Computed values

formula	symmetry	case	functional	remark	result	experiment
trigonal Ga6Al2TeSe7	P3m1	-1% (10-10) biaxial strain	SevenNet-l3i5+D3(BJ) (machine-learned potential)	-	E_strain 0.840 meV per atom; avg. in-plane stress (+ = tension) -0.556 GPa	-
cubic lithium oxide (Li2O)	Pn-3m	-	RPBE	-	cell volume per atom 13.0 A^3/atom	Li2O (Fm-3m): volume 8.22 Å³/atom (diffraction)
LaNiInGa	Cmmm	-	MACE-MPA-0 (machine-learned potential)	-	bulk modulus 67 GPa	-
tetragonal titanium sulfide (TiS2)	P4_2/nmc	-	LDA	-	density of states within about 0.2 eV of the Fermi energy 0.118 states/eV per atom	-
cubic barium tantalum oxide (BaTaO3)	Pm-3m	-	r2SCAN	-	cell volume per atom 13.7 A^3/atom	-
rhombohedral strontium aluminum tin oxide (SrAl2SnO6)	R32	-	PBEsol	doubtful	direction-averaged hole mass mh (harmonic mean) 2.255 m0	-
cinnabar-phase CdTe	-	-1.5% (0001) biaxial strain	PBE	-	E_strain 2.625 meV per atom; avg. in-plane stress (+ = tension) -0.826 GPa	-
trigonal W2TeO9	P-3m1	-	MACE-MPA-0 (machine-learned potential)	-	C44 180.3 GPa; Poisson's ratio (Hill) 0.243; isotropic aggregate VP 7.334 km/s; aggregate shear-wave velocity VS 4.273 km/s; θD from the mean sound velocity 582.7 K	-